First-principles data

r²SCAN run on FeVO4 in F222 finished: net magnetic moment μ = 0.00 Bohr magnetons per atom
PET-MAD-S 1.6 (machine-learned potential) run on intermetallic CdLaY in Cmcm finished: formation energy from the elements = -0.24 eV atom⁻¹
HSE06 run on LaBiCu2O2Te2 in P4mm, using the LaYCu2O2Te2 cell parameters finished: calculated band-gap energy = 0.79 eV
HSE06 run on PbSb2SnO6 in R3 (remark: without LO-TO splitting) finished: highest optical phonon frequency at Γ = 715 cm⁻¹
PBEsol run on lanthanum yttrium copper sulfide LaYCu2S4 in P-3m1, (11-20) in-plane biaxial strain of +1.5%, no out-of-plane cell relaxation finished: lowest Γ-point phonon frequency excluding acoustic modes (imaginary reported as negative) = 15.02 cm⁻¹, ⟨ε∞⟩ = 5.652, n_avg (long-wavelength limit, mean over directions) = 2.377
vdW-DF-C09 run on intermetallic Ta3W in Immm finished: density of electronic states g(E) within roughly 0.2 eV on either side of the Fermi level = 0.940 states/eV per atom, mean magnitude of the group velocity on the Fermi surface = 5.155 10⁵ m/s
r²SCAN+D4 run on AuPS2 in Pm finished: volume = 22.2 Å³/atom
r²SCAN run on lithium sodium niobium oxide LiNaNb2O6 in Pmm2 (remark: without LO-TO splitting) finished: highest optical phonon frequency at Γ = 862 cm⁻¹
optB88-vdW run on intermetallic Nb2PtPd in P4/mmm finished: formation energy from the elements = -0.49 eV atom⁻¹
PET-OMAD-S+D3(BJ) (machine-learned potential) run on PtCl3I in C2/m finished: volume = 22.9 Å³/atom
optB86b-vdW run on V2GaC MAX phase, (0001) in-plane biaxial strain of +3%, no out-of-plane cell relaxation finished: density of electronic states g(E) within roughly 0.2 eV on either side of the Fermi level = 0.613 states/eV per atom, elastic strain energy = 25.94 meV atom⁻¹, half-trace of the in-plane stress tensor (compression negative) = 11.07 GPa
PBEsol run on AgSO4 in P-1, under biaxial strain of +3% in the (010) plane (remark: without LO-TO splitting) finished: highest optical phonon frequency at Γ = 1080 cm⁻¹ [experiment: unstrained AgSO4 (beta, monoclinic CuSO4-related, P21/c): highest zone-centre phonon = 1184 cm⁻¹ (powder, Raman spectroscopy)]
EAM (force field) run on W4Ag in I4/mmm (remark: doubtful: it relaxed to a cell whose proportions differ from the given one's by over 8%) finished: Voigt–Reuss–Hill shear modulus = 112.9 GPa, polycrystalline Young's modulus (Hill) = 295.6 GPa, C11 = 442.4 GPa, C12 = 205.4 GPa, C13 = 206.6 GPa, C33 = 276.6 GPa
HSE06 run on potassium barium ruthenium oxide KBaRu2O6 in Pmmm, using the KBaTi2O6 cell parameters finished: density of electronic states g(E) within roughly 0.2 eV on either side of the Fermi level = 0.075 states/eV per atom, DOS spin polarization near EF = -99.72 %, largest local magnetic moment (spin contribution) = 1.646 μB
HSE06 run on SrInGeH in P3m1 finished: formation energy from the elements = -0.43 eV atom⁻¹
r²SCAN+rVV10 run on Ge2Ga2Se5 in R3m finished: calculated band-gap energy = 0.00 eV
PBEsol run on NaAsS2 in C2/c (remark: doubtful) finished: ⟨ε∞⟩ = 7.715, average κL at 300 K = 1.539 W/(m·K), directionally averaged lattice thermal conductivity at 300 K without isotope scattering = 1.542 W/(m·K), n_avg (long-wavelength limit, mean over directions) = 2.778
PBEsol run on intermetallic Sc4PdHg in P4/mmm (remark: without LO-TO splitting) finished: highest optical phonon frequency at Γ = 233 cm⁻¹
PBEsol run on Hg3CdSeTe3 in Pmm2 finished: B0 = 44 GPa
WC run on intermetallic MoZn3 in Pm-3m finished: density of electronic states g(E) within roughly 0.2 eV on either side of the Fermi level = 0.259 states/eV per atom, mean magnitude of the group velocity on the Fermi surface = 5.025 10⁵ m/s
vdW-DF3-opt1 run on SrMgS2O8 in R-3 finished: volume = 11.5 Å³/atom
r²SCAN run on intermetallic CaMg6La in P-6m2 finished: ρ = 2.463 g/cm^3, average distance from each atom to its closest neighbor = 3.270 Å, length of lattice vector a = 6.933 Å, c-axis lattice parameter = 5.261 Å, mean bond length between the La site and its 12 nearest neighbours = 3.419 Å
PET-MAD-S 1.6 (machine-learned potential) run on Hg2SeTe in P3m1, P = 0.5 GPa finished: lowest Γ-point phonon frequency excluding acoustic modes (imaginary reported as negative) = 10.48 cm⁻¹
PBEsol run on Sr2RuInO6 in Fm-3m (remark: not the ground state) finished: volume = 13.0 Å³/atom